compound  space group  case  method  remark  result  expt.
Fe3AlTe2  P63/mmc  -  GGA-PBEsol  -  volume 18.6 Å³/atom  -
Be3GeP2Te2  P-4m2  temperature: 300  r2SCAN+rVV10  -  lattice thermal conductivity along c at 300 K by the Boltzmann equation in r2SCAN 29.34 W/(m K)  -
Ta7Nb11Te24  Pm  -  r2SCAN, from the Fermi surface  -  mean plasma frequency 1.71 eV  -
AgAlGeTe4  I-4  -  HSE06+D3  -  volume 29.3 Å³/atom  -
ZnSn2Cl6  P1  gap: HSE06  Meep, on r2SCAN with the gap of HSE06  -  mask's difference in best focus between two pitches 6.9 nm; contrast of the mask's dense lines 99.7 %  -
CsSn2I5  C2/m  -  r2SCAN+rVV10  without LO-TO splitting  top optical phonon 110 cm-1  -
zinc sulfide  Pnma  -  r2SCAN+D4  -  volume 20.5 Å³/atom  ZnS (10-layer polytype, P63mc): volume = 19.76 Å³/atom (diffraction)
Mn2PdO6  Pnma  -  r2SCAN+U  -  largest atomic moment 2.56 μB; magnetisation 0.00 T; lead of parallel spins over the best other order -25 meV per magnetic atom  -
Ca2InO(OH)3  P-3m1  -  r²SCAN  -  volume 12.5 Å³/atom  -
MgHgSn2P4  I-4  -  r2SCAN's bands fitted to HSE06's (with spin-orbit coupling)  -  band gap of the bands used, in HSE06 with spin-orbit coupling 1.33 eV  -
NiFeF4  Cmmm  temperature: 300  r2SCAN+U  without scattering by spins  lattice thermal conductivity in its best direction at 300 K by the Boltzmann equation in r2SCAN+U 13.23 W/(m K); mean lattice thermal conductivity with one isotope of each element at 300 K by the Boltzmann equation in r2SCAN+U 9.53 W/(m K); lattice thermal conductivity along a at 300 K by the Boltzmann equation in r2SCAN+U 7.28 W/(m K); lattice thermal conductivity along b at 300 K by the Boltzmann equation in r2SCAN+U 7.94 W/(m K); lattice thermal conductivity along c at 300 K by the Boltzmann equation in r2SCAN+U 13.23 W/(m K)  -
BeGaBSe4  I-4  -  r2SCAN+rVV10  -  volume 19.8 Å³/atom  -
MgAu4Zn3  Im-3m  -  r²SCAN  -  net moment 0.00 μB/atom  -
VS3  P21/m  -  Boltzmann equation in r2SCAN+rVV10  without scattering by spins  ratio of the best direction's lattice thermal conductivity to the worst's at 300 K by the Boltzmann equation in r2SCAN 10.56; lattice thermal conductivity in its worst direction at 300 K by the Boltzmann equation in r2SCAN 1.28 W/(m K); mean lattice thermal conductivity at 300 K by the Boltzmann equation in r2SCAN 8.05 W/(m K); mean lattice thermal conductivity in r2SCAN with dispersion forces at 300 K in grains of 20 nm 3.5 W/(m K)  -
In4As3Se  I-42m  -  r²SCAN  -  resistivity at 300 K of a square wire 8 nm wide in r2SCAN, with any correction for spin-orbit coupling 65.9 μΩ cm; Drude lifetime of the electrons at 300 K 11.3 fs; phonon-limited resistivity at 77 K by Ziman's formula in r2SCAN, with any correction for spin-orbit coupling 7.07 μΩ cm; plasma energy in r2SCAN 3.51 eV; rise of the phonon-limited resistivity with temperature at 300 K in r2SCAN, with any correction for spin-orbit coupling 0.348 % per K; ratio of the highest to the lowest resistivity by direction in r2SCAN, with any correction for spin-orbit coupling 1.13  -
cubic perovskite barium zirconate  -  temperature: 300  PET-MAD, anharmonic (SCPH), on a structure that the potential relaxed and DFT didn't  -  lowest static frequency in the superlattice at 300 K by SCPH in a learned potential 61 cm⁻¹; static frequency of the softest mode that doubles the cell at 300 K by SCPH in a learned potential 64 cm⁻¹; static frequency of the lowest optical mode at Γ, if it's polar, at 300 K by SCPH in a learned potential 114 cm⁻¹; anharmonicity σ, with zero-point motion, at 300 K by SCPH in a learned potential 0.21; vibrational free energy at 300 K by SCPH in a learned potential 13.6 meV per atom; temperature from which it is stable by SCPH in a learned potential 0.0 K  -
Ba3Al3Ge2Si  P-62m  -  r2SCAN+rVV10  -  shear modulus 41 GPa; Young's modulus 96 GPa  -
BaMn2O3  Immm  -  r2SCAN+U  -  energy of formation -2.31 eV/atom  -
KCr3Te3  P63/m  -  r²SCAN  -  energy of formation -0.56 eV/atom  -
ZnAlGeN3  C222  temperature: 300  r²SCAN  -  lattice thermal conductivity in its best direction at 300 K by the Boltzmann equation in r2SCAN 68.21 W/(m K); mean lattice thermal conductivity with one isotope of each element at 300 K by the Boltzmann equation in r2SCAN 70.33 W/(m K); share of the heat-carrying phonons' scattering that is by four-phonon collisions at 300 K by the Boltzmann equation in r2SCAN 2.6 %; free path beyond which half of the heat is carried at 300 K by the Boltzmann equation in r2SCAN 387.1 nm; lattice thermal conductivity along a at 300 K by the Boltzmann equation in r2SCAN 68.21 W/(m K); lattice thermal conductivity along b at 300 K by the Boltzmann equation in r2SCAN 55.74 W/(m K)  -
cesium germanium chloride  I-43m  -  r2SCAN+rVV10  -  volume 30.7 Å³/atom  -
InAl4N5  P21  -  HSE  -  theoretical least direct gap 4.20 eV  Al0.8In0.2N (alloy, P63mc): band gap = 4.44 eV (film, in the basal plane, 300 K, spectroscopic ellipsometry)
KCaWReO8  P2/c  -  r²SCAN  -  bulk modulus 47 GPa  -
CuMgO2  Cmme  -  HSE  -  free path beyond which half of the heat is carried at 300 K by the Boltzmann equation in HSE06 48.0 nm; share of the heat-carrying phonons' scattering that is by four-phonon collisions at 300 K by the Boltzmann equation in HSE06 8.5 %  -
Ta2VRe2  Cmcm  (151) surface  r²SCAN  -  work function 4.80 eV  -
titanium pyrophosphate  Pc  gap: HSE06, wavelength: 589, thickness: 500  an independent-particle absorption spectrum (r2SCAN+rVV10, shifted to HSE06's gap)  -  theoretical height of the onset of absorption above the band gap 0.20 eV; refractive index at 589 nm 1.71; birefringence at 589 nm 0.166  -
NaCaTiTaO6  Pc  -  Meep, on r2SCAN with the gap of HSE06  -  efficiency of a flat lens's zone at 365 nm 78 %  -
AgBeAuSiTe4  I-4  temperature: 600, bands: hse06, carriers: electrons, doping: 19  r2SCAN's bands fitted to HSE06's (with spin-orbit coupling)  -  band gap of the bands used, in HSE06 with spin-orbit coupling 1.12 eV  -
TaNbMo2C2N2  Pmm2  -  r²SCAN  -  energy of formation -0.72 eV/atom  -
Gd2Ir3Zn  R-3m  (01-15) facet  r²SCAN  -  surface energy 1.69 J/m2  -
HgGeSe  P21/m  -  r2SCAN+rVV10  -  shear modulus 11 GPa; Young's modulus 30 GPa  -
In2Al3BiSb4  R3m  -  HSE06+D3  -  volume 30.6 Å³/atom  -